Computed values

When titanium disilicide (No. 225) is calculated with GGA-PBEsol, the volume is 16.9 A^3/atom. Experiment gives TiSi2 (Fddd) a volume of 14.14 Å³/atom (diffraction).